Benchmark for NaCuPO4 (P21/c)

Volume. Calculations give 10.92 Å³/atom with r2SCAN+U and 10.94 Å³/atom with r2SCAN. In the lab it is 10.92 Å³/atom (297 K, diffraction).